Task: estimate the DFT (PBE) result for LaKO₂ (space group P6₃/mmc, No. 194) (at a pressure of 1.5 GPa).
Answer: computed band gap 1.2 eV

Task: estimate the GW (G0W0@PBE) result for ZrO2 (space group Pca21) (-3% biaxial strain in the (001) plane, other dimensions held).
Answer: computed band gap 5.4 eV
Measurements on unstrained ZrO2 (P21/c) find a band gap of 5.5 eV.

Task: estimate the PBEsol0 result for FeSi-type RuSi (at a pressure of 6 GPa) (remark: doubtful: the step to a band edge, which was taken from another method's bands, may not hold here).
Answer: computed band gap 1.4 eV
In experiments on RuSi (P213) at ambient pressure, the band gap is 0.26 eV (electrical transport).

Q: What does GW (G0W0@PBEsol) give for SrSe (space group Fm-3m) (on the lattice of CaSe)?
A: The computed band gap is 3.0 eV.
Measurements on unstrained SrSe (NaCl type, Fm-3m) find an optical gap of 3.73 eV (300 K, absorption edge).

Task: estimate the HSE06@PBE result for Sn₅MgO₆ (space group P4mm, No. 99) (biaxial ε∥ = +2.25%, (001) plane).
Answer: computed band gap 1.3 eV

Q: What does DFT-LDA give for CaMnN₂ (space group P6₃/mmc, No. 194) (magnetic moments reversed on every other (101̄0) plane)?
A: The computed band gap is 0.0 eV.

Task: estimate the DFT (PBE) result for Cs₂BaTiS₄ (space group P3̄m1, No. 164).
Answer: computed band gap 0.0 eV

Q: What does DFT (PBEsol) give for Pb₃ZrHf₂O₉ (space group P4/mmm, No. 123) (same cell size and shape as Ba₃ZrHf₂O₉)?
A: The computed band gap is 2.3 eV.

Q: What does r2SCAN meta-GGA give for Y3GaN4 (space group R-3m) (on the lattice of Y3ScN4)?
A: The computed band gap is 1.2 eV.

Q: What does PBE0@PBE give for beta-tridymite SiO₂ (+2.4% [112̄0] uniaxial strain)?
A: The computed band gap is 7.9 eV.
Measurements on unstrained SiO2 (amorphous, fused silica) find a band gap of 9.0 eV (298 K).

Task: estimate the DFT (PBE) result for a sheet of NbWTe4 (+1.5% biaxial strain in its plane).
Answer: computed band gap 0.0 eV

Q: What does BLYP give for a sheet of VCl3 (+1.2% biaxial strain in its plane)?
A: The computed band gap is 0.0 eV.

Q: What does HSE06@PBE give for Ga₄TeSe₃ (space group P3m1, No. 156)?
A: The computed band gap is 1.1 eV.

Q: What does HSE06@PBE give for Li₂TaNbO₆ (space group Pmm2, No. 25)?
A: The computed band gap is 3.8 eV.

Task: estimate the rVV10 result for Ru3RhAl4 (space group P4/mmm) (P4/mmm order with 50% unlike pairs).
Answer: computed band gap 0.0 eV

Q: What does PBE0 give for KTaS₃ (space group R3m, No. 160) (at a pressure of 4 GPa)?
A: The computed band gap is 1.5 eV.